When Mg4V6WO16 in I-43m is calculated with r2SCAN, the largest local magnetic moment (spin contribution) is 1.870 μB.

When BaPbSn2O6 in P4/mmm (-0.5% uniaxial strain along [001]) is calculated with PBE0, the calculated band gap is 3.52 eV.

When CoTi in Pm$\bar{3}$m, no. 221 is calculated with optB86b-vdW, the bulk modulus K is 171 GPa. In experiments on CoTi (Pm-3m), the bulk modulus is 154 GPa.

We ran PBEsol+D3 on BiAgCs$_{2}$Br$_{6}$ in I4/mmm, no. 139 and found that its calculated band gap is 1.12 eV. As measured, BiAgCs2Br6 (double perovskite, Fm-3m) has a band gap of 1.95 eV (single crystal, indirect).

When Rh is calculated with LDA (VWN), the N(E) within ~0.2 eV of E$_{F}$ is 1.350 states/eV per atom and the average band velocity magnitude at E$_{F}$ is 5.924 10⁵ m/s.

When AlCoTa in Cmmm, no. 65 (at 4.5 GPa) is calculated with MACE-MPA-0 (machine-learned potential) (remark: doubtful: it relaxed to a cell whose proportions differ from the given one's by over 8%), the mean atomic volume is 13.9 Å3/atom.

We ran PBE0@PBE on CuPt-ordered Ga$_{0.5}$Al$_{0.5}$As (at 0.5 GPa) and found that its calculated band gap is 2.28 eV.

We ran MACE-MPA-0+D3(BJ) (machine-learned potential) on Hf$_{2}$LaNaO$_{6}$ in P4/mmm, no. 123 and found that its single-crystal elastic constant C44 is 59.39 GPa, its polycrystalline Poisson's ratio ν (Hill average) is 0.305, its longitudinal sound speed in the polycrystalline material is 6.175 km/s, its S-wave velocity of the polycrystalline material is 3.270 km/s and its Debye temperature derived from elastic moduli is 455.5 K.

When ordered Ge$_{0.5}$Si$_{0.5}$O$_{2}$ in P2$_{1}$, no. 4 is calculated with PBE, the calculated lowest direct bandgap is 4.376 eV.

When NbMoN2 in P3m1 is calculated with PET-OMat-S (machine-learned potential), the G$_{VRH}$ is 191.8 GPa, the E$_{Hill}$ is 479.0 GPa, the single-crystal elastic constant C11 is 488.7 GPa, the single-crystal elastic constant C12 is 195.7 GPa, the single-crystal elastic constant C13 is 205.1 GPa and the single-crystal elastic constant C33 is 707.1 GPa.

When SnPbO2 in P4mm is calculated with r²SCAN+rVV10, the mean atomic volume is 18.4 Å3/atom.

When ordered AlSe$_{0.5}$S$_{0.5}$ in Pmn2$_{1}$, no. 31 is calculated with PET-MAD-S 1.6 (machine-learned potential), the lowest zone-centre optic mode frequency (negative when imaginary) is 67.08 1/cm.